Simulation summary

HSE run on ClSbTe (P3m1, No. 156) finished: calculated band gap = 1.7 eV
anisotropic Eliashberg theory in r2SCAN run on Sr2ZnSi3 (Imm2), spin-orbit: if heavy finished: r2SCAN superconducting critical temperature from the anisotropic Eliashberg equations with any spin–orbit coupling (SOC) correction applied = 2.2 K
r2SCAN+rVV10 run on BaFSbSe2 (P-1, No. 2) finished: atomic volume = 27 A^3/atom [observed: volume = 26.88 Å³/atom (293 K, diffraction)]
r2SCAN+U with the gap of HSE06, with independent particles run on CaCr3O14P4 (P21/c, No. 14) finished: extinction coefficient κ of the film at a wavelength of 193 nm = 0.07, n_film(193 nm) = 1.88